DFT results

According to HSE06, Mn3CoSn8 [P422, tetragonal] has a volume of 21.8 Å3/atom.
According to r²SCAN, ZrNb2Si2 [P4/mbm, tetragonal] has a formation energy from the elements of -0.79 eV atom⁻¹.
At the PBEsol level, rocksalt CaSe [Fm-3m, cubic] shows a compression modulus of 52 GPa. Measurements on it find a bulk modulus of 51 GPa (equation of state).
At the HSE06 level, InGaSbN [P4/nmm, tetragonal] shows a volume of 20.5 Å3/atom.
At the r2SCAN+D3(BJ) level, SiSe2 [I4/mcm] shows a volume of 30.1 Å3/atom. Experimentally, SiSe2 (Ibam) has a volume of 28.25 Å³/atom (diffraction).
According to PBEsol, LaHfAu2Ga2 [P-6m2, hexagonal] has a formation energy from the elements of -0.70 eV atom⁻¹.
According to LDA, cubic AlP (+2.4% uniaxial strain along [111]) has a static k value of 10.6. When unstrained AlP (F-43m) is measured, the static permittivity is 9.8 (compilation).
At the PBEsol level, ThO2 [Fm-3m] (-1.5% uniaxial strain along [111]) (remark: without LO-TO splitting) shows a highest phonon wavenumber at q = 0 (without LO–TO splitting) of 458 1/cm. In experiments on unstrained ThO2 (Fm-3m), the highest zone-centre phonon is 465.7 cm⁻¹ (Raman).
According to HSE12s+SOC, Y2In2S [R-3m, rhombohedral] (-1% biaxial strain in the (0001) plane) has a volume of 26.1 Å3/atom.
At the r²SCAN level, ordered Hf0.25Zr0.75Ge [Cm, monoclinic] shows a Zr–neighbour distance averaged over the 7 closest atoms of 2.831 Å and a Hf–neighbour distance averaged over the 7 closest atoms of 2.828 Å.
At the SCAN+rVV10 level, Mg2Nb2O7 [C2/m, monoclinic] shows a CBM effective mass of 1.94 m_e.
At the PBEsol level, Ba2Sr2InGa3Al4 [I4mm, tetragonal] shows a frequency of the lowest Γ-point optical mode (negative values denote imaginary frequencies) of 64.23 1/cm.
At the r²SCAN level, CaIrSn [P4/nmm, tetragonal] shows a lattice parameter a of 4.424 Å, a c-axis lattice parameter of 7.090 Å, a ρ of 8.401 g/cm3, a mean nearest-neighbour distance of 2.823 Å, a minimum first-shell coordination distance d_min of Sn of 2.686 Å and a largest Sn–ligand distance in the first coordination shell of 2.686 Å.
According to HSE06, HfZrNb2V4Ge4 [I4mm] has a formation energy from the elements of -0.70 eV atom⁻¹.
At the PBEsol level, Mg4ZnO5 [I4/m] shows a frequency of the lowest Γ-point optical mode (negative values denote imaginary frequencies) of 192.5 1/cm.
According to PET-OMat-S (machine-learned potential), Ag6InSn [Fm-3m, cubic] has a compression modulus of 74 GPa.